Task: estimate the r2SCAN+DMFT at 600 K with no U on the anions result for N3O2Ti8 (space group C2/m, no. 12).
Answer: conductivity spectral weight from 0 to 0.5 eV in DMFT, normalised to its band-theory value 97 %, DMFT-calculated visible light transmission (VLT) through a 10 nm metal layer 24 %, solar-weighted absorptance of a smooth, flat surface from dynamical mean-field theory 38.9 %, optical absorption coefficient α at λ = 5000 nm (DMFT) 27.2 per μm, 5000 nm optical reflectivity within DMFT 84 % and energy gap of the paramagnetic phase in the DMFT optical-response calculation 0.0 eV

Task: estimate the r2SCAN+DMFT at 600 K with no U on the anions result for CN2Ti3 (space group Immm, no. 71).
Answer: conductivity spectral weight from 0 to 0.5 eV in DMFT, normalised to its band-theory value 94 %, DMFT-calculated visible light transmission (VLT) through a 10 nm metal layer 60 %, solar-weighted absorptance of a smooth, flat surface from dynamical mean-field theory 42.3 %, optical absorption coefficient α at λ = 5000 nm (DMFT) 59.5 per μm, 5000 nm optical reflectivity within DMFT 96 % and energy gap of the paramagnetic phase in the DMFT optical-response calculation 0.0 eV

Q: What does r2SCAN+DMFT at 600 K with no U on the anions give for Li3ZnNb4O12 (space group P1)?
A: The conductivity spectral weight from 0 to 0.5 eV in DMFT, normalised to its band-theory value is 89 %, the light transmittance τv (10 nm film, DMFT) is 92.4 %, the solar absorptance αs of the smooth metallic surface (DMFT) is 83 %, the optical absorption coefficient α at λ = 633 nm (DMFT) is 3.8 per μm, the 633 nm optical reflectivity within DMFT is 9 % and the energy gap of the paramagnetic phase in the DMFT optical-response calculation is 0.0 eV.

Task: estimate the r2SCAN+DMFT at 600 K with no U on the anions result for Ag2NiO2 (space group C2/m, no. 12).
Answer: conductivity spectral weight from 0 to 0.5 eV in DMFT, normalised to its band-theory value 67 %, light transmittance τv (10 nm film, DMFT) 45.1 %, solar absorptance αs of the smooth metallic surface (DMFT) 53 %, optical absorption coefficient α at λ = 633 nm (DMFT) 40.5 per μm, 633 nm optical reflectivity within DMFT 40 % and energy gap of the paramagnetic phase in the DMFT optical-response calculation 0.0 eV
Experimentally, Ag2NiO2 (C2/m) has a band gap of 0 eV (a metal, no gap).

Q: What does r2SCAN+DMFT at 600 K with no U on the anions give for LaTi4N6 (space group Cmcm)?
A: The conductivity spectral weight from 0 to 0.5 eV in DMFT, normalised to its band-theory value is 95 %, the DMFT-calculated visible light transmission (VLT) through a 10 nm metal layer is 60 %, the solar-weighted absorptance of a smooth, flat surface from dynamical mean-field theory is 67.1 %, the optical absorption coefficient α at λ = 5000 nm (DMFT) is 22.2 per μm, the 5000 nm optical reflectivity within DMFT is 78 % and the energy gap of the paramagnetic phase in the DMFT optical-response calculation is 0.0 eV.

Q: What does r2SCAN+DMFT at 600 K with no U on the anions give for NOTi2 (space group P4/mmm, no. 123)?
A: The conductivity spectral weight from 0 to 0.5 eV in DMFT, normalised to its band-theory value is 83 %, the light transmittance τv (10 nm film, DMFT) is 59 %, the solar absorptance αs of the smooth metallic surface (DMFT) is 19 %, the optical absorption coefficient α at λ = 633 nm (DMFT) is 69.6 per μm, the 633 nm optical reflectivity within DMFT is 85 % and the energy gap of the paramagnetic phase in the DMFT optical-response calculation is 0.0 eV.

Q: What does r2SCAN+DMFT at 600 K with no U on the anions give for HfNTa2 (space group P4/nmm, no. 129)?
A: The conductivity spectral weight from 0 to 0.5 eV in DMFT, normalised to its band-theory value is 97 %, the light transmittance τv (10 nm film, DMFT) is 28.9 %, the solar absorptance αs of the smooth metallic surface (DMFT) is 36 %, the optical absorption coefficient α at λ = 633 nm (DMFT) is 71.1 per μm, the 633 nm optical reflectivity within DMFT is 62 % and the energy gap of the paramagnetic phase in the DMFT optical-response calculation is 0.0 eV.

Task: estimate the r2SCAN+DMFT at 600 K with no U on the anions result for hexagonal perovskite Ba3NaO9Ru2.
Answer: conductivity spectral weight from 0 to 0.5 eV in DMFT, normalised to its band-theory value 70 %, light transmittance τv (10 nm film, DMFT) 69.1 %, solar absorptance αs of the smooth metallic surface (DMFT) 77 %, optical absorption coefficient α at λ = 633 nm (DMFT) 9.9 per μm, 633 nm optical reflectivity within DMFT 19 % and energy gap of the paramagnetic phase in the DMFT optical-response calculation 0.0 eV